Simulation summary

3R-MoSe2, +1.5% uniaxial strain parallel to [1-100] / rVV10 / calculated VBM–CBM gap 0.8 eV; vs lab value: MoSe2 (R3m): optical gap = 1.54 eV (nanostructure, 1 layer, photoluminescence)
LaCuAl2Ga [I4mm] / r2SCAN / min. optical phonon freq. at Γ (imag. as negative) 107.9 cm⁻¹
mercury zinc telluride (Hg3ZnTe4) [Amm2] / HSE06 / calculated VBM–CBM gap 0.4 eV
Cd3 Mg2 Se1 Te4 [I-4m2] / M06-SX / calculated VBM–CBM gap 2.0 eV